Calculated properties

Crystal & Symmetry & Case & Method & Remark & Result & measured \\
\hline
MnFeN2 & P-4m2 & (112) surface & r²SCAN & - & vacuum work function 4.51 eV & - \\
ordered Bi2Se2.5S0.5 & #12 & - & BSE on r²SCAN & - & sulfur K-edge XANES linear dichroic signal 0.24 Mb; BSE core-exciton binding energy of the first S K-edge peak -2.0 eV & - \\
BeB6C & #12 & - & time-dependent r²SCAN & - & main peak position of the TDDFT energy-loss function 25.0 eV & - \\
NaCa2Ga2N2F & #139 & - & r²SCAN & - & ρ 3.95 g/cc; formation energy with respect to competing phases 47 meV atom⁻¹; atomisation energy per atom 4.01 eV atom⁻¹; DOS at E_F 0.10 per eV per atom & - \\
Rh8Zn3Si5 & #146 & - & r²SCAN & - & cell volume per atom 13.2 Å³/atom & - \\
BeAl3As3Te & Pmn21 & (120) surface & r²SCAN & - & surface energy σ 0.54 J/m^2 & - \\
BeB2S4 & #82 & temperature: 300 & Boltzmann equation in the hybrid HSE06 & - & direction-averaged lattice thermal conductivity κ_lat at room temperature from the HSE06 phonon BTE 63.62 W/(m K); κ_L along the lowest-κ direction at room temperature (HSE06, BTE) 56.47 W/(m K); max/min LTC anisotropy at room temperature (DFT-HSE06 + BTE) 1.38; HSE06 mean relative line width of the phonon modes at room temperature from the Peierls-Boltzmann equation 0.34 %; relative weight of the Wigner coherence term in κ_lat at room temperature (BTE with the HSE06 hybrid functional) 0.17 % & - \\
HBr(012) surface & #62 & - & r²SCAN+D4 & - & surface energy σ 0.09 J/m^2 & - \\
rocksalt GeSe & - & - & r²SCAN+rVV10 & - & cell volume per atom 21.9 Å³/atom & GeSe (Pnma): volume 22.57 Å³/atom (diffraction) \\
Ca2Mg2Zn15(01-12) surface & #166 & - & r²SCAN & - & surface energy σ 0.97 J/m^2 & - \\
Cs2PbGe & #122 & - & r²SCAN & - & bulk modulus 12 GPa & - \\
Tb2Sc3S7 & #12 & - & r²SCAN & 4f levels left out & calculated E_g 0.00 eV & - \\
YBi3O6 & #206 & - & r²SCAN & - & net spin moment 0.00 Bohr magnetons per atom & - \\
CuCo3O6 & C2/m & (011) surface & r²SCAN & - & vacuum work function 6.46 eV & - \\
Ti3GeO8 & #115 & temperature: 300 & r²SCAN+U & - & κ_ph ∥ c (300 K, BTE, r2SCAN with Hubbard U) 6.33 W/(m K) & - \\
Bi2Te3-type In2Te3 & R-3m & - & optB86b-vdW & - & ρ 6.64 g/cc; formation energy with respect to competing phases 19 meV atom⁻¹; DOS at E_F 0.24 per eV per atom & In2Te3 (sphalerite, F-43m): density 5.8 g/cm³ (high-temperature form) \\